Relaxed structures from a DFT study of Re on Sc's site in Sc2O3 (Ia-3)

They can include metastable forms and reference structures, such as a clean host or a free molecule. Learned potentials proposed many of the starting structures, and made any amorphous part.

A periodic cell (O96ReSc63, charge +1, atomic moments summing to 2.9 μB), relaxed in r2SCAN:
160
Lattice="-9.8336 -9.8336 0 -9.8336 0 -9.8336 0 -9.8336 -9.8336" pbc="T T T"
O -11.184 -11.091 -18.77
O -13.807 -13.35 -18.385
O -16.045 -15.69 -18.277
Sc -12.644 -14.745 -17.207
Sc -11.944 -9.84 -17.186
Sc -14.755 -12.293 -16.859
Sc -9.814 -7.369 -16.852
O -16.043 -13.81 -16.144
O -10.776 -11.233 -16.059
O -13.459 -10.77 -16.148
O -8.544 -8.9 -16.147
O -15.69 -18.276 -16.045
O -13.81 -16.145 -16.043
O -18.277 -16.046 -15.69
O -13.362 -13.461 -15.69
O -11.227 -8.545 -15.715
Sc -12.293 -16.859 -14.755
Sc -14.753 -14.754 -14.753
Sc -9.833 -9.839 -14.75
Sc -17.207 -12.644 -14.745
Sc -12.295 -11.947 -14.749
Sc -7.372 -7.728 -14.744
O -13.35 -18.385 -13.807
O -16.144 -16.043 -13.809
O -11.23 -13.465 -13.813
O -8.443 -11.124 -13.814
O -13.355 -8.545 -13.817
O -10.77 -16.148 -13.459
O -15.689 -13.362 -13.461
O -13.814 -11.231 -13.466
O -8.898 -8.446 -13.467
O -10.773 -6.311 -13.465
O -13.46 -15.69 -13.362
O -8.545 -13.818 -13.355
O -11.124 -10.774 -13.365
O -6.202 -8.894 -13.356
O -18.385 -13.807 -13.349
Sc -14.744 -17.207 -12.644
Sc -9.834 -12.295 -12.644
Sc -16.858 -14.755 -12.294
Sc -11.946 -14.749 -12.295
Sc -2.815 -9.853 -12.298
Sc -12.644 -9.835 -12.295
Sc -7.725 -9.836 -12.29
Sc -11.938 -4.922 -12.294
Sc -9.84 -17.187 -11.944
Sc -14.749 -12.296 -11.947
Sc -4.922 -12.295 -11.938
Sc -9.832 -7.377 -11.942
O -11.091 -18.77 -11.184
O -8.545 -15.715 -11.228
O -13.465 -13.814 -11.23
O -16.059 -10.776 -11.233
O -6.2 -10.769 -11.222
O -11.123 -8.895 -11.229
O -8.543 -5.854 -11.224
O -10.773 -13.365 -11.124
O -18.77 -11.185 -11.091
O -8.895 -11.229 -11.123
O -13.813 -8.444 -11.123
O -3.952 -8.44 -11.122
O -5.849 -6.312 -11.123
O -10.766 -3.519 -11.122
O -11.233 -16.059 -10.776
O -16.148 -13.459 -10.77
O -6.311 -13.465 -10.773
O -13.365 -11.125 -10.774
O -3.52 -11.123 -10.767
O -8.438 -8.544 -10.772
O -11.222 -6.2 -10.769
Sc -12.298 -2.815 -9.852
Sc -7.369 -16.852 -9.815
Sc -9.839 -14.75 -9.833
Sc -12.294 -12.644 -9.833
Sc -17.187 -11.944 -9.84
Sc -7.377 -11.942 -9.832
Sc -14.75 -9.834 -9.839
Sc -9.834 -9.834 -9.833
Sc -4.917 -9.834 -9.828
Sc -12.29 -7.726 -9.835
Sc -2.48 -7.723 -9.827
Sc -7.373 -7.023 -9.834
Sc -9.828 -4.917 -9.834
Sc -4.917 -4.917 -9.833
O -8.445 -13.467 -8.897
O -11.229 -11.123 -8.894
O -16.147 -8.544 -8.9
O -6.302 -8.543 -8.893
O -13.356 -6.202 -8.894
O -3.519 -6.208 -8.897
O -8.434 -3.608 -8.891
O -0.897 -8.483 -8.576
O -8.901 -16.148 -8.544
O -13.817 -13.356 -8.544
O -15.715 -11.227 -8.545
O -5.854 -11.223 -8.543
O -10.772 -8.438 -8.544
O -8.894 -6.303 -8.543
O -8.576 -0.897 -8.483
O -11.124 -13.813 -8.443
O -8.544 -10.773 -8.438
O -13.467 -8.898 -8.444
O -3.608 -8.891 -8.434
O -6.202 -5.853 -8.437
O -11.122 -3.952 -8.439
Sc -9.835 -12.29 -7.725
Sc -14.745 -7.372 -7.728
Sc -4.918 -7.372 -7.72
Sc -9.827 -2.48 -7.723
Sc -7.729 -14.745 -7.372
Sc -16.852 -9.814 -7.369
Sc -11.942 -9.831 -7.376
Sc -7.023 -9.833 -7.372
Sc -7.721 -4.918 -7.372
Sc -2.809 -4.912 -7.373
Sc -9.833 -7.373 -7.022
Sc -4.923 -2.46 -7.023
O -13.465 -10.773 -6.311
O -8.543 -8.893 -6.301
O -1.282 -5.86 -6.318
O -11.122 -5.85 -6.312
O -6.207 -3.977 -6.305
O -8.894 -13.356 -6.202
O -10.769 -11.222 -6.2
O -5.853 -8.436 -6.201
O -3.977 -6.305 -6.206
O -8.897 -3.519 -6.208
O -11.224 -8.543 -5.853
O -8.436 -6.202 -5.853
O -3.523 -3.624 -5.857
O -6.317 -1.282 -5.86
O -6.312 -11.123 -5.85
Sc -12.295 -11.939 -4.923
Sc -9.834 -9.828 -4.917
Sc -4.917 -9.834 -4.917
Sc -7.372 -7.72 -4.917
Sc -2.46 -7.023 -4.922
Sc -9.834 -4.917 -4.917
Sc -4.913 -4.914 -4.913
Sc 0 -4.917 -4.917
Sc -7.374 -2.808 -4.912
Sc -4.917 0 -4.917
O -8.44 -11.122 -3.952
O -6.305 -6.206 -3.977
O -1.39 -3.622 -3.977
O -8.891 -8.434 -3.608
O -5.857 -3.522 -3.624
O -3.977 -1.391 -3.622
O -11.123 -10.767 -3.52
O -6.208 -8.897 -3.518
O -3.624 -5.857 -3.523
Sc -9.853 -12.298 -2.815
Sc -4.912 -7.374 -2.808
Sc -7.723 -9.828 -2.48
Sc -7.022 -4.922 -2.46
O -3.622 -3.977 -1.39
O -5.86 -6.317 -1.282
O -8.483 -8.576 -0.897
Sc -4.917 -4.917 0
Re 0 0 0

A periodic cell (O96ReSc63, charge +3, atomic moments summing to 1 μB), relaxed in r2SCAN:
160
Lattice="-9.8336 -9.8336 0 -9.8336 0 -9.8336 0 -9.8336 -9.8336" pbc="T T T"
O -11.129 -11.041 -18.884
O -13.809 -13.349 -18.39
O -16.045 -15.684 -18.271
Sc -12.646 -14.743 -17.203
Sc -11.968 -9.839 -17.147
Sc -14.765 -12.3 -16.861
Sc -9.783 -7.343 -16.822
O -13.459 -10.768 -16.151
O -8.538 -8.907 -16.151
O -16.045 -13.809 -16.142
O -10.783 -11.228 -16.095
O -15.684 -18.271 -16.045
O -13.81 -16.142 -16.045
O -11.231 -8.542 -15.752
O -18.271 -16.045 -15.684
O -13.366 -13.459 -15.694
Sc -12.3 -16.861 -14.764
Sc -14.752 -14.752 -14.752
Sc -17.203 -12.646 -14.743
Sc -12.301 -11.957 -14.744
Sc -9.825 -9.842 -14.743
Sc -7.366 -7.729 -14.729
O -13.349 -18.389 -13.808
O -16.142 -16.045 -13.809
O -11.233 -13.469 -13.814
O -8.448 -11.125 -13.817
O -13.352 -8.546 -13.822
O -10.768 -16.15 -13.459
O -15.694 -13.366 -13.459
O -13.814 -11.233 -13.469
O -8.901 -8.447 -13.471
O -10.773 -6.314 -13.469
O -13.459 -15.694 -13.367
O -8.546 -13.822 -13.352
O -11.123 -10.776 -13.38
O -6.199 -8.894 -13.354
O -18.39 -13.809 -13.349
Sc -14.743 -17.203 -12.646
Sc -9.833 -12.297 -12.639
Sc -16.86 -14.764 -12.3
Sc -11.957 -14.743 -12.3
Sc -2.845 -9.884 -12.325
Sc -12.639 -9.833 -12.298
Sc -7.725 -9.836 -12.288
Sc -11.938 -4.938 -12.301
Sc -9.838 -17.147 -11.968
Sc -14.743 -12.3 -11.957
Sc -4.938 -12.301 -11.938
Sc -9.831 -7.38 -11.942
O -8.542 -15.752 -11.231
O -13.469 -13.814 -11.233
O -16.095 -10.783 -11.228
O -6.196 -10.766 -11.221
O -11.124 -8.893 -11.231
O -8.542 -5.851 -11.22
O -11.041 -18.884 -11.129
O -10.776 -13.38 -11.123
O -8.893 -11.231 -11.124
O -13.816 -8.448 -11.125
O -3.916 -8.436 -11.125
O -5.845 -6.315 -11.121
O -10.76 -3.517 -11.129
O -18.884 -11.129 -11.042
O -11.227 -16.095 -10.783
O -16.15 -13.459 -10.767
O -6.314 -13.468 -10.773
O -13.38 -11.123 -10.777
O -3.517 -11.129 -10.761
O -8.436 -8.544 -10.774
O -11.22 -6.197 -10.767
Sc -12.325 -2.845 -9.884
Sc -7.343 -16.822 -9.784
Sc -9.842 -14.742 -9.825
Sc -12.297 -12.639 -9.832
Sc -17.147 -11.967 -9.839
Sc -7.38 -11.942 -9.832
Sc -14.742 -9.825 -9.842
Sc -9.834 -9.834 -9.834
Sc -4.925 -9.843 -9.825
Sc -12.287 -7.725 -9.836
Sc -2.52 -7.7 -9.829
Sc -7.37 -7.028 -9.835
Sc -9.825 -4.925 -9.843
Sc -4.917 -4.917 -9.834
O -8.447 -13.471 -8.901
O -11.231 -11.123 -8.894
O -16.15 -8.538 -8.907
O -6.287 -8.544 -8.891
O -13.354 -6.199 -8.894
O -3.517 -6.208 -8.9
O -8.44 -3.572 -8.884
O -0.783 -8.539 -8.626
O -8.907 -16.151 -8.538
O -13.822 -13.352 -8.546
O -15.752 -11.231 -8.542
O -5.851 -11.219 -8.542
O -10.774 -8.436 -8.544
O -8.891 -6.287 -8.545
O -8.626 -0.783 -8.539
O -11.126 -13.816 -8.448
O -8.544 -10.774 -8.437
O -13.471 -8.901 -8.447
O -3.572 -8.884 -8.44
O -6.198 -5.853 -8.434
O -11.125 -3.916 -8.436
Sc -9.836 -12.287 -7.725
Sc -14.729 -7.366 -7.73
Sc -4.924 -7.367 -7.711
Sc -9.829 -2.52 -7.7
Sc -7.729 -14.729 -7.366
Sc -11.942 -9.831 -7.38
Sc -7.028 -9.834 -7.37
Sc -7.711 -4.924 -7.367
Sc -2.807 -4.903 -7.367
Sc -16.822 -9.783 -7.343
Sc -9.834 -7.37 -7.028
Sc -4.924 -2.464 -7.022
O -13.468 -10.773 -6.314
O -8.544 -8.891 -6.287
O -1.278 -5.859 -6.319
O -11.121 -5.845 -6.316
O -6.208 -3.973 -6.301
O -8.894 -13.353 -6.199
O -10.766 -11.22 -6.197
O -5.853 -8.434 -6.198
O -3.974 -6.301 -6.208
O -8.9 -3.517 -6.208
O -11.219 -8.542 -5.851
O -8.434 -6.198 -5.854
O -3.525 -3.622 -5.858
O -6.319 -1.278 -5.859
O -6.315 -11.121 -5.846
Sc -12.301 -11.938 -4.939
Sc -9.842 -9.825 -4.925
Sc -4.917 -9.834 -4.917
Sc -7.366 -7.711 -4.924
Sc -2.464 -7.021 -4.924
Sc -9.834 -4.917 -4.917
Sc -4.915 -4.915 -4.915
Sc 0 -4.917 -4.917
Sc -7.367 -2.806 -4.903
Sc -4.917 0 -4.917
O -6.301 -6.208 -3.974
O -1.396 -3.622 -3.983
O -8.436 -11.125 -3.916
O -8.884 -8.44 -3.572
O -5.858 -3.525 -3.623
O -3.983 -1.396 -3.623
O -11.129 -10.76 -3.517
O -6.208 -8.899 -3.517
O -3.622 -5.858 -3.525
Sc -9.884 -12.324 -2.845
Sc -4.902 -7.367 -2.807
Sc -7.7 -9.829 -2.52
Sc -7.021 -4.924 -2.464
O -3.622 -3.983 -1.396
O -5.858 -6.318 -1.278
O -8.538 -8.626 -0.783
Sc -4.917 -4.917 0
Re 0 0 0

A periodic cell (O96ReSc63, charge -2), relaxed in r2SCAN:
160
Lattice="-9.8336 -9.8336 0 -9.8336 0 -9.8336 0 -9.8336 -9.8336" pbc="T T T"
Re -19.509 -19.506 -19.505
O -11.206 -11.112 -18.729
O -13.816 -13.352 -18.38
O -16.039 -15.683 -18.252
Sc -11.899 -9.82 -17.26
Sc -12.65 -14.749 -17.213
Sc -14.741 -12.282 -16.859
Sc -9.764 -7.464 -16.925
O -13.454 -10.767 -16.154
O -16.033 -13.801 -16.137
O -8.517 -8.919 -16.058
O -15.685 -18.251 -16.038
O -13.803 -16.137 -16.033
O -10.775 -11.24 -16.02
O -18.253 -16.038 -15.685
O -13.355 -13.459 -15.688
O -11.196 -8.556 -15.671
Sc -12.29 -11.934 -14.759
Sc -12.284 -16.858 -14.739
Sc -14.751 -14.749 -14.75
Sc -17.214 -12.648 -14.75
Sc -9.832 -9.843 -14.748
Sc -7.375 -7.727 -14.741
O -13.353 -18.379 -13.814
O -16.139 -16.032 -13.802
O -11.227 -13.466 -13.816
O -8.437 -11.134 -13.796
O -13.352 -8.545 -13.822
O -10.769 -16.153 -13.454
O -15.689 -13.353 -13.46
O -13.817 -11.225 -13.468
O -10.771 -6.312 -13.463
O -13.461 -15.688 -13.354
O -18.381 -13.814 -13.352
O -8.546 -13.821 -13.352
O -6.207 -8.897 -13.354
O -8.896 -8.444 -13.437
O -11.124 -10.783 -13.344
Sc -14.75 -17.213 -12.648
Sc -9.835 -12.301 -12.644
Sc -11.936 -14.757 -12.289
Sc -16.859 -14.739 -12.284
Sc -12.645 -9.833 -12.302
Sc -7.731 -9.838 -12.292
Sc -2.783 -9.829 -12.275
Sc -11.947 -4.915 -12.299
Sc -9.822 -17.257 -11.899
Sc -14.758 -12.288 -11.936
Sc -4.916 -12.298 -11.946
Sc -9.836 -7.377 -11.941
O -11.113 -18.727 -11.206
O -8.558 -15.67 -11.195
O -13.468 -13.815 -11.226
O -16.021 -10.774 -11.241
O -6.212 -10.78 -11.234
O -11.12 -8.899 -11.229
O -8.547 -5.863 -11.231
O -10.784 -13.343 -11.123
O -18.73 -11.205 -11.11
O -8.901 -11.229 -11.12
O -4.005 -8.457 -11.141
O -13.796 -8.436 -11.135
O -5.856 -6.309 -11.121
O -10.777 -3.529 -11.124
O -11.242 -16.019 -10.775
O -16.154 -13.452 -10.768
O -6.314 -13.462 -10.77
O -13.344 -11.123 -10.784
O -3.53 -11.124 -10.776
O -8.442 -8.548 -10.766
O -11.235 -6.211 -10.781
Sc -2.467 -7.721 -9.86
Sc -7.465 -16.924 -9.764
Sc -9.844 -14.747 -9.831
Sc -12.303 -12.643 -9.833
Sc -17.259 -11.898 -9.821
Sc -7.379 -11.94 -9.836
Sc -14.748 -9.831 -9.844
Sc -9.836 -9.834 -9.835
Sc -4.919 -9.836 -9.84
Sc -12.293 -7.729 -9.839
Sc -7.38 -7.022 -9.835
Sc -9.841 -4.917 -9.837
Sc -4.932 -4.904 -9.828
Sc -12.277 -2.782 -9.829
O -8.446 -13.436 -8.895
O -11.23 -11.119 -8.9
O -16.059 -8.516 -8.92
O -6.326 -8.548 -8.904
O -13.354 -6.206 -8.898
O -3.548 -6.2 -8.904
O -8.451 -3.666 -8.915
O -15.671 -11.194 -8.558
O -8.92 -16.058 -8.517
O -13.823 -13.351 -8.546
O -5.865 -11.23 -8.547
O -3.668 -8.914 -8.45
O -10.767 -8.44 -8.549
O -1.105 -8.291 -8.509
O -8.906 -6.324 -8.549
O -11.142 -4.003 -8.457
O -11.136 -13.794 -8.436
O -8.55 -10.765 -8.442
O -13.438 -8.895 -8.444
O -6.218 -5.859 -8.441
O -8.507 -1.103 -8.295
Sc -9.84 -12.291 -7.73
Sc -14.742 -7.373 -7.728
Sc -4.917 -7.382 -7.739
Sc -9.861 -2.465 -7.723
Sc -16.925 -9.762 -7.464
Sc -7.729 -14.741 -7.374
Sc -11.942 -9.835 -7.378
Sc -7.024 -9.834 -7.378
Sc -7.74 -4.915 -7.383
Sc -2.808 -4.932 -7.378
Sc -9.836 -7.378 -7.023
Sc -4.941 -2.434 -7.033
O -13.463 -10.77 -6.313
O -8.55 -8.904 -6.325
O -11.122 -5.855 -6.31
O -1.286 -5.857 -6.316
O -6.213 -3.979 -6.32
O -8.899 -13.353 -6.206
O -10.782 -11.233 -6.211
O -5.861 -8.44 -6.217
O -3.981 -6.32 -6.212
O -8.905 -3.546 -6.201
O -6.311 -11.12 -5.856
O -11.232 -8.546 -5.863
O -8.442 -6.217 -5.86
O -3.533 -3.63 -5.859
O -6.316 -1.285 -5.858
Sc -12.3 -11.946 -4.915
Sc -9.838 -9.84 -4.918
Sc -4.906 -9.827 -4.931
Sc -7.384 -7.738 -4.915
Sc -2.436 -7.032 -4.94
Sc -9.829 -4.93 -4.905
Sc -4.923 -4.921 -4.922
Sc -0.003 -4.933 -4.933
Sc -7.379 -2.806 -4.933
Sc -4.933 -0.002 -4.934
O -8.458 -11.14 -4.003
O -6.321 -6.211 -3.98
O -1.397 -3.629 -3.979
O -8.915 -8.45 -3.666
O -5.86 -3.532 -3.631
O -3.981 -1.396 -3.631
O -11.125 -10.776 -3.529
O -6.202 -8.903 -3.547
O -3.631 -5.859 -3.533
Sc -9.83 -12.275 -2.782
Sc -4.933 -7.377 -2.807
Sc -7.724 -9.859 -2.465
Sc -7.034 -4.939 -2.435
O -3.631 -3.979 -1.397
O -5.859 -6.315 -1.286
O -8.297 -8.507 -1.102
Sc -4.935 -4.932 -0.003

A periodic cell (O48ReSc31, charge +4), relaxed in HSE06:
80
Lattice="0 0 -9.8336 0 9.8336 0 9.8336 0 0" pbc="T T T"
Sc 2.513 2.86 -9.764
Sc 2.544 7.684 -9.825
O 8.57 8.647 -9.139
O 3.561 1.309 -8.898
O 6.315 3.626 -8.905
O 1.374 6.281 -8.882
O 9.136 1.262 -8.65
O 5.851 6.318 -8.563
O 1.184 9.136 -8.574
O 6.28 0.954 -8.461
O 0.937 3.561 -8.528
O 8.533 5.927 -8.456
O 3.906 8.454 -8.536
O 3.63 3.987 -8.435
Sc 4.939 2.485 -7.706
Sc 9.822 7.289 -7.687
Sc 2.128 4.94 -7.351
Sc 7.023 4.937 -7.364
Sc 7.683 0.01 -7.291
Sc 2.858 0.072 -7.321
Sc 0.071 2.515 -6.975
Sc 4.894 7.36 -7.027
O 1.308 0.938 -6.274
O 8.558 3.982 -6.319
O 3.617 5.87 -6.294
O 8.878 8.458 -6.284
O 6.205 8.901 -6.32
O 3.986 1.401 -6.205
O 5.87 3.542 -6.217
O 0.93 6.317 -6.209
O 8.453 1.299 -5.93
O 6.291 6.215 -5.874
O 3.516 8.56 -5.854
O 1.401 3.631 -5.848
Sc -0.001 -0.001 -4.919
Sc 4.916 0 -4.92
Sc 2.484 2.129 -4.896
Sc 7.359 2.808 -4.941
Sc -0.001 4.916 -4.919
Sc 4.916 4.917 -4.92
Sc 2.472 7.024 -4.899
Sc 7.347 7.705 -4.942
O 6.316 1.273 -3.984
O 3.542 3.618 -3.964
O 8.43 6.202 -3.991
O 1.379 8.533 -3.909
O 0.952 1.375 -3.554
O 8.901 3.516 -3.63
O 3.961 6.291 -3.62
O 5.845 8.431 -3.634
O 8.523 8.895 -3.564
O 3.626 0.931 -3.52
O 6.214 3.962 -3.545
O 1.273 5.852 -3.519
Sc 9.759 7.318 -2.863
Sc 4.937 2.473 -2.811
Sc 2.807 4.895 -2.475
Sc 7.704 4.894 -2.487
Sc 2.148 9.824 -2.549
Sc 6.972 9.761 -2.517
Sc 0.009 2.546 -2.152
Sc 4.893 7.348 -2.131
O 1.298 3.906 -1.382
O 6.201 5.845 -1.405
O 3.55 8.879 -1.378
O 8.647 0.695 -1.265
O 5.926 1.38 -1.301
O 3.981 3.517 -1.276
O 8.895 6.272 -1.311
O 0.697 8.571 -1.188
O 8.457 3.551 -0.957
O 3.515 6.206 -0.934
O 6.271 8.524 -0.94
O 1.261 1.185 -0.699
Sc 7.318 6.972 -0.075
Sc 4.915 -0.001 -0.003
Re 9.832 0 -0.002
Sc 7.288 2.149 -0.013
Sc 4.916 4.917 -0.002
Sc 9.831 4.917 -0.002

A periodic cell (O48ReSc31, charge +3, net moment 1 μB), relaxed in HSE06:
80
Lattice="0 0 -9.8336 0 9.8336 0 9.8336 0 0" pbc="T T T"
Sc 2.495 2.842 -9.78
O 8.55 8.633 -9.067
O 3.553 1.304 -8.899
O 6.316 3.625 -8.901
O 1.38 6.261 -8.889
O 9.065 1.281 -8.636
O 5.854 6.317 -8.559
O 1.199 9.065 -8.554
O 6.259 0.947 -8.456
O 0.936 3.553 -8.533
O 8.537 5.919 -8.453
O 3.913 8.451 -8.541
O 3.626 3.981 -8.439
Sc 4.935 2.476 -7.713
Sc 9.832 7.314 -7.705
Sc 2.121 4.936 -7.36
Sc 7.024 4.935 -7.368
Sc 7.701 0 -7.318
Sc 2.841 0.056 -7.339
Sc 0.055 2.497 -6.993
Sc 4.896 7.364 -7.028
O 1.302 0.938 -6.283
O 8.555 3.978 -6.319
O 3.618 5.867 -6.297
O 8.885 8.452 -6.264
O 6.207 8.898 -6.321
O 3.98 1.397 -6.208
O 5.866 3.539 -6.216
O 0.934 6.317 -6.21
O 8.45 1.294 -5.922
O 1.396 3.627 -5.855
O 6.293 6.214 -5.871
O 3.515 8.557 -5.858
Sc -0.001 -0.001 -4.919
Sc 4.916 0 -4.92
Sc 2.475 2.122 -4.9
Sc 7.363 2.807 -4.939
Sc -0.001 4.916 -4.919
Sc 4.916 4.917 -4.92
Sc 2.468 7.026 -4.901
Sc 7.356 7.712 -4.938
O 6.316 1.276 -3.981
O 3.539 3.619 -3.968
O 8.435 6.205 -3.984
O 1.382 8.538 -3.917
O 0.946 1.381 -3.575
O 8.896 3.515 -3.629
O 3.964 6.293 -3.621
O 5.851 8.436 -3.63
O 8.528 8.896 -3.556
O 3.625 0.935 -3.518
O 6.213 3.966 -3.542
O 1.276 5.855 -3.519
Sc 4.935 2.468 -2.81
Sc 9.775 7.337 -2.845
Sc 2.13 0 -2.522
Sc 2.805 4.897 -2.471
Sc 7.711 4.898 -2.479
Sc 6.989 9.777 -2.499
Sc 9.832 2.519 -2.134
Sc 4.897 7.357 -2.124
O 1.293 3.914 -1.385
O 6.204 5.852 -1.4
O 3.57 8.886 -1.384
O 8.632 0.768 -1.284
O 5.918 1.383 -1.297
O 3.978 3.516 -1.279
O 8.895 6.28 -1.306
O 0.767 8.552 -1.203
O 8.451 3.572 -0.95
O 3.515 6.207 -0.938
O 6.279 8.529 -0.939
O 1.28 1.2 -0.771
Sc 7.336 6.99 -0.059
Sc 4.915 -0.001 -0.003
Re 9.832 0 -0.002
Sc 7.314 2.131 -0.002
Sc 4.916 4.917 -0.002
Sc 9.832 4.917 -0.002
Sc 2.518 7.702 -0.002

A periodic cell (O48ReSc31, charge +2, net moment 2 μB), relaxed in HSE06 with forces of up to 0.15 eV/Å left:
80
Lattice="0 0 -9.8336 0 9.8336 0 9.8336 0 0" pbc="T T T"
Sc 7.342 2.115 -9.821
Sc 2.478 2.826 -9.8
O 8.504 8.612 -8.994
O 3.547 1.302 -8.898
O 6.315 3.622 -8.899
O 1.38 6.252 -8.893
O 8.994 1.297 -8.59
O 5.854 6.317 -8.554
O 0.936 3.548 -8.538
O 3.917 8.449 -8.545
O 1.212 9.041 -8.539
O 6.235 0.947 -8.448
O 3.624 3.979 -8.445
O 8.538 5.9 -8.449
Sc 4.928 2.473 -7.717
Sc 9.825 7.336 -7.723
Sc 2.833 0.048 -7.352
Sc 2.113 4.931 -7.368
Sc 7.021 4.928 -7.37
Sc 7.712 -0.001 -7.337
Sc 0.036 2.481 -7.007
Sc 4.897 7.368 -7.028
O 1.298 0.938 -6.291
O 8.55 3.977 -6.316
O 3.618 5.863 -6.301
O 6.202 8.892 -6.318
O 3.977 1.395 -6.209
O 5.863 3.536 -6.213
O 0.933 6.316 -6.215
O 8.887 8.447 -6.245
O 8.45 1.293 -5.896
O 1.392 3.626 -5.858
O 6.296 6.212 -5.868
O 3.516 8.554 -5.861
Sc -0.001 -0.001 -4.919
Sc 4.916 0 -4.919
Sc 2.47 2.117 -4.905
Sc 7.369 2.807 -4.931
Sc 4.916 4.917 -4.92
Sc 9.833 4.916 -4.919
Sc 2.462 7.025 -4.908
Sc 7.36 7.716 -4.933
O 6.316 1.279 -3.977
O 3.536 3.622 -3.971
O 8.439 6.207 -3.982
O 1.382 8.539 -3.942
O 0.943 1.387 -3.594
O 8.897 3.516 -3.623
O 3.968 6.297 -3.625
O 5.853 8.438 -3.629
O 3.629 0.94 -3.522
O 6.213 3.969 -3.538
O 1.281 5.857 -3.522
O 8.533 8.895 -3.547
Sc 4.934 2.464 -2.81
Sc 9.794 7.352 -2.832
Sc 2.119 0.002 -2.502
Sc 2.809 4.903 -2.469
Sc 7.719 4.903 -2.471
Sc 6.997 9.785 -2.487
Sc 0.007 2.496 -2.115
Sc 4.904 7.361 -2.12
O 1.293 3.934 -1.389
O 6.207 5.853 -1.394
O 3.595 8.885 -1.391
O 8.618 0.792 -1.3
O 5.915 1.384 -1.292
O 3.977 3.517 -1.284
O 8.896 6.285 -1.3
O 0.838 8.536 -1.248
O 8.451 3.581 -0.947
O 3.515 6.21 -0.941
O 6.285 8.531 -0.94
O 1.327 1.22 -0.844
Sc 4.915 -0.001 -0.003
Re 9.832 0.001 -0.003
Sc 4.916 4.917 -0.002
Sc 9.832 4.916 -0.002
Sc 7.353 7.006 -0.04
Sc 2.49 7.717 -0.017

A periodic cell (O48ReSc31, charge +1, net moment 3 μB), relaxed in HSE06 with forces of up to 0.12 eV/Å left:
80
Lattice="0 0 -9.8336 0 9.8336 0 9.8336 0 0" pbc="T T T"
Sc 7.354 2.11 -9.831
Sc 2.465 2.817 -9.816
O 3.534 1.295 -8.898
O 6.308 3.626 -8.895
O 1.387 6.225 -8.894
O 8.492 8.579 -8.947
O 8.943 1.339 -8.582
O 0.936 3.535 -8.541
O 5.857 6.313 -8.55
O 3.95 8.446 -8.544
O 1.253 8.943 -8.496
O 6.223 0.942 -8.448
O 3.622 3.974 -8.447
O 8.541 5.882 -8.449
Sc 4.923 2.463 -7.724
Sc 0.003 7.354 -7.726
Sc 2.816 0.02 -7.369
Sc 2.109 4.922 -7.373
Sc 7.023 4.925 -7.375
Sc 7.722 9.829 -7.357
Sc 0.018 2.468 -7.019
Sc 4.906 7.371 -7.026
O 1.293 0.938 -6.301
O 8.546 3.976 -6.314
O 3.621 5.859 -6.303
O 6.206 8.892 -6.313
O 3.973 1.389 -6.212
O 5.859 3.533 -6.213
O 0.939 6.31 -6.21
O 8.89 8.446 -6.227
O 8.447 1.29 -5.885
O 1.388 3.623 -5.861
O 6.3 6.21 -5.863
O 3.52 8.548 -5.861
Sc -0.001 0 -4.918
Sc 4.916 0 -4.92
Sc 2.462 2.111 -4.912
Sc 7.371 2.808 -4.929
Sc 4.916 4.917 -4.92
Sc 9.832 4.916 -4.919
Sc 2.461 7.024 -4.911
Sc 7.369 7.723 -4.926
O 6.312 1.285 -3.978
O 3.533 3.623 -3.975
O 8.443 6.21 -3.978
O 1.386 8.542 -3.954
O 0.941 1.389 -3.611
O 8.891 3.523 -3.629
O 3.972 6.3 -3.625
O 5.857 8.445 -3.626
O 3.626 0.941 -3.526
O 6.21 3.974 -3.535
O 1.286 5.859 -3.524
O 8.537 8.896 -3.538
Sc 4.926 2.461 -2.812
Sc 9.812 7.365 -2.821
Sc 2.108 0.006 -2.482
Sc 2.806 4.907 -2.464
Sc 7.723 4.911 -2.466
Sc 7.015 9.813 -2.469
Sc 9.827 2.479 -2.113
Sc 4.91 7.37 -2.113
O 1.29 3.951 -1.389
O 6.208 5.858 -1.392
O 3.607 8.891 -1.392
O 8.578 0.889 -1.342
O 5.881 1.387 -1.293
O 3.975 3.521 -1.288
O 8.896 6.298 -1.297
O 0.889 8.493 -1.257
O 1.338 1.254 -0.892
O 8.444 3.608 -0.945
O 3.523 6.206 -0.944
O 6.297 8.538 -0.94
Re 9.832 -0.001 -0.002
Sc 4.917 4.917 -0.002
Sc 9.831 4.916 -0.002
Sc 7.366 7.014 -0.023
Sc 2.478 7.722 -0.007
Sc 4.915 9.832 -0.003
